compound & symmetry & case & experiment & theory & remark & result \\
\hline
SrBiFeSnO6 & R3 & - & - & MS2 & not the ground state & magnetic moment per atom 0.10 μB/atom \\
β-Mg2P2O7 & C2/m, No. 12 & - & - & LDA & doubtful: it includes the strain energy of another functional's geometry & heat of formation -2.84 eV per atom \\
IrAgCu2Ga4 & P3m1, No. 156 & - & - & mBEEF & doubtful: it includes the strain energy of another functional's geometry & heat of formation -0.20 eV per atom \\
MgBe3Se4 & P-43m, No. 215 & - & - & r2SCAN & - & hole effective mass mh* harmonically averaged over directions 0.457 m_e \\
beta-SnS & Cmcm & - & SnS (Pnma): formation enthalpy = -100 kJ/mol, or -0.518 eV/atom (298 K) & HSE06 & doubtful: it includes the strain energy of another functional's geometry & heat of formation -0.42 eV per atom \\
NbCr2MnO8 & Cm & - & - & HSE03 & - & maximum atom-resolved spin moment 2.753 μ_B \\
SbAsSe & P4/nmm, No. 129 & - & - & PBEsol & - & atomic volume 22.4 Å3/atom \\
Bi3SbO2S4 & Cm, No. 8 & pressurized to 3 GPa & - & sX-LDA & - & calculated min. direct gap 1.503 eV \\
CSe2 & P42/mnm, No. 136 & - & - & mTASK & doubtful & electron effective mass m* 1.78 m_e \\
Y2HfIr3 & P4/mmm, No. 123 & - & - & PBEsol & - & softest optical mode frequency at q = 0 (negative if unstable) 56.45 cm⁻¹ \\
TaIr3 & I4/mmm, No. 139 & - & - & HSE06 & - & N(E) within ~0.2 eV of EF 0.410 states/eV per atom; total energy with respect to the Pm-3m structure 99.41 meV/atom \\
Zn6SSe2Te3 & Pm, No. 6 & - & - & PET-OMAD-S (machine-learned potential) & - & atomic volume 24.5 Å3/atom \\
NbPt & Pm-3m, No. 221 & - & - & r2SCAN & - & density 14.14 g/cm3; mean nearest-neighbour distance 2.800 Å; a 3.234 Å; mean bond length between the Nb site and its 8 nearest neighbours 2.800 Å \\
Rh7Ag & Fm-3m, No. 225 & - & - & r2SCAN+D3(BJ)-ATM+SOC & - & N(E) within ~0.2 eV of EF 1.451 states/eV per atom \\
CAsF5N2OTe2 & P21/c & - & - & HSE06+D3 & - & density 3.949 g/cm3; mean nearest-neighbour distance 1.673 Å; a 8.270 Å; unit-cell parameter b 10.90 Å; c-axis lattice parameter 10.23 Å; ∠(a, c) of the conventional cell 118.6 ° \\
SrMnSb2 & P4/nmm, No. 129 & - & SrMnSb2 (orthorhombic Pnma): ordered moment = 4 μB (single crystal, for Mn, 80 K, single-crystal neutron diffraction) & r2SCAN & - & maximum atom-resolved spin moment 4.261 μ_B \\